zircon-type VTmO4 was studied in r2SCAN, where its atomic volume equals 13.0 A^3/atom. As measured, it has a volume of 12.66 Å³/atom (diffraction).
ordered Sn0.5GeSi1.5N4 (space group Cc, no. 9) was studied in PBEsol, where its atomic volume equals 12.1 A^3/atom.
V2ZrCrN4 (space group Pmmm) was studied in TM, where its atomic volume equals 9.7 A^3/atom.
Within PBEsol, MoTi2 (space group I4/mmm, no. 139) is found to have an atomic volume of 15.9 A^3/atom.
Within SevenNet-l3i5 (machine-learned potential), MoP (space group P-6m2) is found to have an atomic volume of 14.6 A^3/atom. In the lab, MoP (P-6m2) shows a volume of 14.35 Å³/atom (diffraction).
Hf5ZrS3 (space group R3) was studied in HSE06, where its atomic volume equals 19.4 A^3/atom.
Within HISS, Zr6C2N3O (space group C2/m, no. 12) is found to have an atomic volume of 12.2 A^3/atom.
Within r2SCAN, Mn2SrF6 (space group P-31m, no. 162) is found to have an atomic volume of 15.2 A^3/atom.
Within SevenNet-l3i5 (machine-learned potential), Al2Pd6Pt3Ni5 (space group C2, no. 5) is found to have an atomic volume of 14.0 A^3/atom.
ZnCr2C (space group R-3m, no. 166) was studied in r2SCAN, where its atomic volume equals 11.0 A^3/atom.
Within PET-OMat-S (machine-learned potential), La2Mg (space group Cmcm, no. 63) is found to have an atomic volume of 33.6 A^3/atom.
ordered Cs2.5K0.5H2F (space group C2/m, no. 12) was studied in r²SCAN+D3(BJ)-ATM+SOC, where its atomic volume equals 28.2 A^3/atom.
MgCd2ZnTe3S (space group Cm) was studied in HSE06, where its atomic volume equals 30.5 A^3/atom.
Within PBEsol, Co5V (space group Cmmm, no. 65) (remark: doubtful) is found to have an atomic volume of 10.5 A^3/atom.
Pt2AuZn3 (space group P4/mmm) was studied in r2SCAN, where its atomic volume equals 14.7 A^3/atom.
ordered Mg0.5Hg0.5Te (space group Pmn2_1, no. 31) was studied in r2SCAN, where its atomic volume equals 34.6 A^3/atom.
VB (space group Pnma) was studied in PBEsol, where its atomic volume equals 8.9 A^3/atom. In the lab, VB (Cmcm) shows a volume of 9.16 Å³/atom (295 K, diffraction).
Within PBEsol, BaSr5N3H3 (space group P31m) is found to have an atomic volume of 19.5 A^3/atom.
Within PET-OMAD-S (machine-learned potential), ordered Cd0.5Zn0.5SnTe2 (space group P-1, no. 2) is found to have an atomic volume of 27.6 A^3/atom.
FeCoNi2 (space group P-3m1) was studied in PET-OMat-S (machine-learned potential), where its atomic volume equals 11.0 A^3/atom.
Au3Ag3O4 (space group R-3m, no. 166) was studied in MACE-MPA-0 (machine-learned potential), where its atomic volume equals 17.5 A^3/atom.
Within PBEsol, Ti2Nb2Mo2CoCu (space group P-4m2) is found to have an atomic volume of 14.8 A^3/atom.
Bi2O2Te (space group I4/mmm, no. 139) was studied in r2SCAN, where its atomic volume equals 20.4 A^3/atom.
ordered CrGaSe0.5S2.5 (space group Cm, no. 8) was studied in rev-vdW-DF2, where its atomic volume equals 19.7 A^3/atom.